Formula & Symmetry & Case & observed & Theory & Remark & Result \\
\hline
rhombohedral ordered CdSe$_{0.25}$Te$_{0.75}$ & R3m & - & - & GGA-PBE & - & a-axis length 4.616 Å; unit-cell edge length c 45.16 Å; crystal density 5.450 g/cm^3; avg. NN distance r$_{NN}$ 2.798 Å; minimum distance from Te to its nearest neighbors 2.848 Å; longest Te–neighbour distance in the first coordination sphere 2.872 Å \\
trigonal Cd$_{2}$HgSeTe$_{2}$ & P3m1 & - & - & revPBE+D3(BJ) & doubtful: the gap is so narrow that the bands may be inverted & electron effective mass 0.03 m₀ \\
tetragonal AgBiCr$_{2}$O$_{8}$ & I-4 & shear strain of +1.8% between the [100] and [001] directions & - & GGA-PBE & - & calculated band gap 1.3 eV \\
Pd8PI & P-4 & - & - & PET-MAD-S 1.6 (machine-learned potential) & - & formation energy -0.2 eV per atom \\
monoclinic ordered Sn$_{0.25}$Si$_{0.25}$Ge$_{0.5}$ & Cm & (001) plane strained biaxially by +2% & - & PET-OMat-S (machine-learned potential) & - & volume 26 Å³ per atom \\
cubic LaAlO3 & Pm-3m & -0.5% biaxial strain in the (001) plane & unstrained LaAlO3 (Pm-3m): volume 11.08 Å³/atom (diffraction) & PET-OMat-S (machine-learned potential) & - & volume 11 Å³ per atom \\
monoclinic ordered Zr$_{0.5}$Ti$_{0.5}$O$_{2}$ & P2$_{1}$/m & - & - & CHGNet 0.3.0 (machine-learned potential) & doubtful: the cell's symmetry or starting geometry may have kept it from a lower structure & volume 12 Å³ per atom \\
tetragonal NbW$_{2}$ & I4/mmm & (001) plane strained biaxially by +0.8% & - & GGA-PBE & - & out-of-plane strain normal to (001) -0.657 % \\
monoclinic Al$_{2}$NAs & Pm & - & - & PW91 & - & calculated band gap 0.0 eV \\
MnCoPtNi5 & Pmmm & -1.5% biaxial strain in the (001) plane, other dimensions held & - & GGA-PBE & - & density of states within about 0.2 eV of the Fermi energy 1.260 states/eV per atom; spin polarization near the Fermi level -41.57 %; largest single-site spin moment (m$_{max}$) 3.241 Bohr magnetons; strain energy per atom 7.514 meV/atom; average of the two in-plane principal stresses (tension taken as positive) -6.988 GPa \\
tetragonal SiSH$_{2}$ & P4/mmm & - & - & rev-vdW-DF2 & without LO-TO splitting & highest Γ-point phonon frequency 1394 cm^-1 \\
monoclinic LaScTiBiO$_{6}$ & Pm & at p = 4 GPa & - & GGA-PBEsol & - & volume 14 Å³ per atom \\
rhombohedral ordered CdSe$_{0.2}$Te$_{0.8}$ & R3m & (0001) plane strained biaxially by +1.6% & unstrained CdSe0.2Te0.8 (alloy, F-43m): band gap 1.43 eV (photoluminescence) & GGA-PBE & - & calculated band gap 0.4 eV \\
hexagonal NbFe$_{6}$Sn$_{6}$ & P6/mmm & - & - & GGA-PBEsol & - & formation energy 0.0 eV per atom \\
Ge4Si & Imma & -2% biaxial strain in the (010) plane & - & GGA-PBEsol & - & a-axis length 4.019 Å; b-axis lattice constant 3.899 Å; unit-cell edge length c 27.42 Å; crystal density 4.924 g/cm^3; avg. NN distance r$_{NN}$ 2.394 Å; minimum distance from Ge to its nearest neighbors 2.374 Å \\
tetragonal Tl$_{2}$InGaSe$_{4}$ & I-42m & uniaxial [001] strain of +4.5%, laterally clamped & - & GGA-PBE & - & strain energy per atom 12.30 meV/atom; axial stress under uniaxial loading (tensile positive) 3.039 GPa \\